Simulation summary

When BiCuW2O8 (P1) is measured, the volume is 13.12 Å³/atom (diffraction). At the GGA-PBE level, BiCuW2O8 (space group P-1) shows a cell volume per atom of 13.9 Å^3/atom.